Calculated properties

Experimentally, MoPt2 (Immm) has a volume of 15.06 Å³/atom (diffraction). Calculations on MoPt2 (C2/m) with SevenNet-0 (machine-learned potential) yield a volume per atom of 15.5 A^3/atom.